Q: What does DFT (PBEsol) give for a neutral W-site vacancy (VW) (next to 3 C and 3 N) in NbW2C2N [P3m1] (24-atom supercell)?
A: The density of states N(E) averaged over approximately EF ± 0.4 eV is 0.364 states/eV per atom.

Task: estimate the DFT (PBE) result for TaNbSe3 [P21/m].
Answer: cell length a 6.660 Å, unit cell dimension b 3.437 Å, c 9.274 Å, crystallographic density Dx 8.242 g/cm^3, average nearest-neighbor distance 2.587 Å and conventional unit-cell parameter β 104.2 deg

Q: What does DFT (LDA) give for Au3AgIn [P3m1]?
A: The density of states N(E) averaged over approximately EF ± 0.4 eV is 0.307 states/eV per atom.

Task: estimate the PET-OMat-S (machine-learned potential) result for 2H-Si.
Answer: atomic volume 20.4 Å³/atom
In the lab, Si (Fd-3m) shows a volume of 20.02 Å³/atom (298 K, diffraction).

Q: What does DFT (LDA) give for MgCdGa4O8 [F-43m]?
A: The calculated energy band gap is 2.41 eV.

Q: What does PET-OMat-S (machine-learned potential) give for AgPb [Pm-3m]?
A: The atomic volume is 24.5 Å³/atom.

Q: What does MACE-MPA-0 (machine-learned potential) give for HfTiO4 [P2/c]?
A: The atomic volume is 13.0 Å³/atom.

Task: estimate the optB88-vdW result for an I-on-Se substitution (ISe) (site 1 of 3) in Rb2GeSe3 [C2/m] (x_I = 5.56%) (remark: doubtful).
Answer: total spin moment ms of the cell 1 Bohr magnetons

Task: estimate the DFT (PBE) result for the (100) facet of TiMo [Cmmm] (11.1-Å-thick slab).
Answer: average nearest-neighbor distance 2.626 Å, film thickness (nucleus to nucleus) 9.422 Å and closest atom–atom distance 2.573 Å

Task: estimate the hybrid DFT (HSE06) result for a neutral N interstitial (N_i) in In3GaAl2N6 [P1] (24-atom supercell).
Answer: calculated largest energy gap near the Fermi level 1.613 eV, calculated highest occupied to lowest unoccupied eigenvalue gap 1.613 eV, total spin moment ms of the cell 0.999 Bohr magnetons and largest on-site spin moment 0.403 Bohr magnetons

Task: estimate the DFT (r2SCAN) result for an Ag-on-Mg substitution (AgMg) in MgZnO2 [P-4m2] (1-in-8 replacement) (remark: doubtful: it includes the strain energy of another functional's geometry).
Answer: energy of substitution 6.67 eV

Task: estimate the PBE+D3(BJ) result for Hf2Te3S3 [Pm].
Answer: cell length a 5.353 Å, unit cell dimension b 3.700 Å, c 9.619 Å, crystallographic density Dx 7.316 g/cm^3, average nearest-neighbor distance 2.615 Å and conventional unit-cell parameter β 95.08 deg

Task: estimate the DFT (r2SCAN) result for Zr2VC3 [Immm].
Answer: density of states N(E) averaged over approximately EF ± 0.4 eV 0.327 states/eV per atom

Q: What does PET-MAD-S 1.6+D3(BJ) (machine-learned potential) give for MgZnCl4 [P2/m]?
A: The atomic volume is 21.4 Å³/atom.

Q: What does DFT (PBE) give for the (110) surface of VFeCoSi [F-43m] (4.0 Å film)?
A: The total magnetic moment per atom is 0.05 Bohr magnetons per atom.

Q: What does PBE+D3(BJ) give for a substitutional As impurity (AsSe) in t-Se (1-in-27 replacement) (remark: doubtful: it includes the strain energy of another functional's geometry)?
A: The energy of substitution is -0.09 eV.

Task: estimate the optB88-vdW result for neutral Sn on the Ge site (SnGe) in Si2GeSn [P3m1] (36-atom host supercell, chemical potentials taken from the elemental phases) (remark: doubtful: it includes the strain energy of another functional's geometry).
Answer: defect formation enthalpy ΔHf 0.30 eV

Task: estimate the DFT (PBE) result for neutral Si on the Co site (SiCo) in CoNiSi4 [P4/mmm] (24-atom supercell).
Answer: density of states N(E) averaged over approximately EF ± 0.4 eV 0.271 states/eV per atom

Q: What does DFT (PBEsol) give for In4N3Br2Cl [Cm]?
A: The atomic volume is 21.7 Å³/atom.

Task: estimate the DFT (r2SCAN) result for CuSi2N3 [Cmc2_1].
Answer: cell length a 9.393 Å, unit cell dimension b 5.496 Å, c 4.889 Å, crystallographic density Dx 4.256 g/cm^3, average nearest-neighbor distance 1.762 Å and closest atom–atom distance 1.726 Å

Q: What does PBEsol+U give for a neutral O-site vacancy (v_O) (3-fold site) in MgV2O6 [C2/m] (27-atom supercell)?
A: The total spin moment ms of the cell is 2 Bohr magnetons and the largest on-site spin moment is 1.062 Bohr magnetons.

Q: What does DFT (PBE) give for TaTiAl8 [P2/m]?
A: The crystallographic density Dx is 4.386 g/cm^3, the average nearest-neighbor distance is 2.790 Å, the cell length a is 5.089 Å, the unit cell dimension b is 2.964 Å, the c is 11.30 Å and the conventional unit-cell parameter β is 98.87 deg.

Q: What does optB88-vdW give for PbF2 [Fm-3m]?
A: The atomic volume is 18.2 Å³/atom.
When it is measured, the volume is 17.46 Å³/atom (diffraction).

Q: What does revPBE give for neutral interstitial Li (Li_i) in cuprite-type Ag2O (24-atom supercell, Ag-rich conditions) (remark: doubtful: it includes the strain energy of another functional's geometry)?
A: The defect formation enthalpy ΔHf is -1.11 eV.